When rhombohedral Mg4 S1 Se1 Te2 (#160) is calculated with MACE-MPA-0 (machine-learned potential), the volume is 29.7 Å³/atom.
When orthorhombic In$_2$O$_4$Zn (Pnma, orthorhombic) is calculated with HSE06@PBE (remark: doubtful: the k-points may have missed a band edge, or a crossing of bands), the calculated band gap is 2.14 eV.
When PbGeSe3 (P3m1) (-3% biaxial strain in the (0001) plane) is calculated with rVV10, the calculated band gap is 0.00 eV.
When tetragonal AlNaTe$_2$ (I4/mcm, tetragonal) (-1% biaxial strain in the (001) plane) is calculated with HSE06@PBE, the calculated band gap is 1.86 eV.
We ran GFN1-xTB (tight binding) on monoclinic B$_3$N$_2$P (Cm, monoclinic) (remark: without LO-TO splitting) and found that its top optical phonon is 1148 cm-1.
We ran rev-vdW-DF2 on orthorhombic Ag$_2$F$_{12}$HfMo (Cmmm, orthorhombic) (+2% uniaxial strain along [010]) (remark: doubtful: the gap is so narrow that the bands may be crossed or inverted) and found that its calculated smallest direct gap is 0.054 eV.
When trigonal Se$_2$Sn$_3$Te (P$\bar{3}$m1, trigonal) (-0.75% biaxial strain in the (0001) plane) is calculated with PBEsol, the energy relative to the unstrained cell is 0.818 meV/atom and the mean in-plane stress, positive in tension is -0.554 GPa.
When rhombohedral GaIn$_3$P$_3$Sb (R3m, rhombohedral) (-1% biaxial strain in the (0001) plane) is calculated with PET-OMAD-S (machine-learned potential), the volume is 25.7 Å³/atom.
We ran MACE-MPA-0 (machine-learned potential) on tetragonal AsCoMn (P4/nmm, tetragonal) (-1% biaxial strain in the (001) plane) and found that its energy relative to the unstrained cell is 1.522 meV/atom and its mean in-plane stress, positive in tension is -1.783 GPa.
When L10 FeNi (started as P4/mmm) is calculated with PET-OMat-S (machine-learned potential), the volume is 11.2 Å³/atom. In the lab, it shows a volume of 11.49 Å³/atom (diffraction).
When hexagonal ordered W$_{0.75}$Mo$_{0.25}$S$_2$ (P$\bar{6}$m2, hexagonal) (at 3 GPa) is calculated with GFN1-xTB (tight binding), the hole mass (harmonic mean over directions) is 0.600 m_e.
When tetragonal LiO$_2$Sb (P4mm, tetragonal) (-1.6% uniaxial strain along [110]) is calculated with rSCAN, the calculated band gap is 1.70 eV.
We ran PBE on Heusler Fe$_2$MnSi (remark: not the ground state) and found that its largest spin moment on one atom is 2.499 μB.
We ran PBE on GaAl2P3 (P-3m1) and found that its volume is 16.6 Å³/atom.
When monoclinic Li$_2$NbO$_6$Ta (C2/m, monoclinic) (-2.4% uniaxial strain along [100]) is calculated with PBEsol, the lattice constant a is 4.918 Å, the lattice constant b is 9.688 Å, the lattice constant c is 10.08 Å, the density is 5.425 g/cm³, the mean distance to the nearest neighbour is 1.968 Å and the shortest distance from Nb to its first shell of neighbours is 1.933 Å.
When tetragonal O$_6$SnSr$_2$Ti (I4/m, tetragonal) is calculated with r2SCANh, the calculated band gap is 4.21 eV.
We ran HSE06@PBE on a 2D sheet of In$_4$S$_2$SeTe and found that its calculated band gap is 2.10 eV.
When a 2D sheet of GeSe is calculated with revPBE (remark: doubtful), the mean electron mass is 0.20 m_e.
When tetragonal CrNbO$_{10}$Te$_2$ (P4, tetragonal) is calculated with PBEsol, the volume is 12.7 Å³/atom.
We ran r2SCAN on orthorhombic Co$_9$NbTi$_2$ (Cmmm, orthorhombic) and found that its calculated band gap is 0.00 eV.
When hexagonal N$_3$Ta$_2$V (P$\bar{6}$, hexagonal) is calculated with LDA (remark: doubtful), the density of states within about 0.2 eV of the Fermi level is 0.183 states/eV per atom.
We ran PBE on OZn and found that its elastic constant C13 is 92.93 GPa, its elastic constant C33 is 198.3 GPa, its elastic constant C44 is 35.84 GPa, its Poisson's ratio (Hill average) is 0.358, its longitudinal speed of sound in a polycrystal is 5.801 km/s and its transverse speed of sound in a polycrystal is 2.728 km/s. Measurements on OZn (P63mc) find a C13 of 101.3 GPa (hexagonal, single crystal, 293 K, ultrasonic), a C33 of 210.9 GPa (single crystal, 300 K), a C44 of 44.3 GPa (wurtzite), a Poisson's ratio of 0.357 (wurtzite, single crystal, 293 K, Hill average from single-crystal constants, ultrasonic pulse), a longitudinal speed of sound of 6340 m/s and a transverse speed of sound of 2945 m/s (single crystal, thickness shear mode).
When orthorhombic AlB$_3$N$_4$ (Imm2, orthorhombic) is calculated with PBE+D3(BJ), the volume is 10.3 Å³/atom.
We ran rev-vdW-DF2 on Pb5C3Ge2 (P3m1) and found that its density of states within about 0.2 eV of the Fermi level is 0.288 states/eV per atom.
We ran PBE on LaScTa2O8 (C2) (on the lattice of LaYTa2O8) and found that its calculated smallest direct gap is 3.636 eV.
We ran PET-OMat-S+D3(BJ) (machine-learned potential) on trigonal ordered Ga$_{0.5}$Al$_{0.5}$Sb (P3m1, trigonal) (+1% uniaxial strain along [1-100]) (remark: without LO-TO splitting) and found that its top optical phonon is 317 cm-1.
When rhombohedral ordered In$_{0.5}$Al$_{1.5}$O$_3$ (R$\bar{3}$, rhombohedral) (R3 order with 12% unlike pairs) is calculated with PBE, the hole mass (harmonic mean over directions) is 1.868 m_e.
We ran r2SCAN on monoclinic AsGa$_2$In$_2$P$_3$ (Pm, monoclinic) and found that its volume is 23.6 Å³/atom.
When monoclinic Bi$_2$CuSn (Pm, monoclinic) is calculated with r2SCAN, the density of states within about 0.2 eV of the Fermi level is 0.494 states/eV per atom.
We ran PBE on trigonal Ge$_2$SbScSe$_5$ (P3m1, trigonal) (remark: doubtful) and found that its mean electron mass is 0.58 m_e.
When cubic ordered AlAs$_{0.25}$P$_{0.75}$ (P$\bar{4}$3m, cubic) is calculated with r2SCAN, the calculated smallest direct gap is 1.620 eV.
When K2InBO4 (F-43m) is calculated with r2SCAN, the mean electron mass is 0.41 m_e.